LMBJ gives 1T-platinum(IV) sulfide (#164) (biaxially strained by +3% in the (10-10) plane, cell otherwise fixed) a reciprocal of the direction-averaged inverse hole effective mass of 0.740 mₑ.

rVV10 gives C6H6BIO2 (#2) an effective mass of electrons of 1.72 mₑ.

r²SCAN predicts that AlGa3As3Sb (#160) (-1.2% biaxial strain parallel to (0001)) has an average volume per atom of 23.8 Å3/atom.

HSE predicts that TiNbBi intermetallic (#129) has an elastic stiffness c33 of 261.1 GPa, an elastic stiffness c44 of 79.31 GPa, a Poisson's ratio (Voigt–Reuss–Hill average) of 0.261, an aggregate compressional wave velocity VP of 4.916 km/s, a transverse elastic wave velocity in the polycrystal of 2.794 km/s and a Debye temperature from elastic constants of 344.4 K.

rev-vdW-DF2 gives Sn2PSe2 (#166) (ε_[11-20] = -0.8%, uniaxial) an electronic DOS in a window of about ±0.2 eV centered on the Fermi energy of 0.266 states/eV per atom, an elastic strain energy of 0.417 meV/atom and a stress along the uniaxial loading direction (positive for tension) of -0.732 GPa.

When unstrained NaAlSi (P4/nmm) is measured, the volume is 21.03 Å³/atom (diffraction). GGA-PBEsol predicts that the sodium aluminum silicide NaAlSi (#129) (-1% biaxial strain parallel to (001)) has an average volume per atom of 20.2 Å3/atom.

r2SCAN0 gives the rubidium copper fluoride RbCuF6 (#148) a computed smallest direct gap of 3.778 eV.

HSEsol predicts that the hafnium telluride Hf2Te (#12) (+3% biaxial strain parallel to (001)) has a computed bandgap energy of 0.00 eV.

AM05 predicts that Pb2BO3Br (#150) (remark: without LO-TO splitting) has an ω_max(Γ) of 1214 cm-1.

SevenNet-0 (machine-learned potential) predicts that rock-salt neptunium monosulfide (+2.4% biaxial strain parallel to (001)) has an average volume per atom of 21.9 Å3/atom.

GGA-PBEsol gives TiSrAs2O8 (#15) an average volume per atom of 14.0 Å3/atom.

rMS-RPBEl predicts that the barium calcium copper phosphide BaCaCu8P4 (#12) (+1.5% biaxial strain parallel to (100)) has an electronic DOS in a window of about ±0.4 eV centered on the Fermi energy of 0.340 states/eV per atom.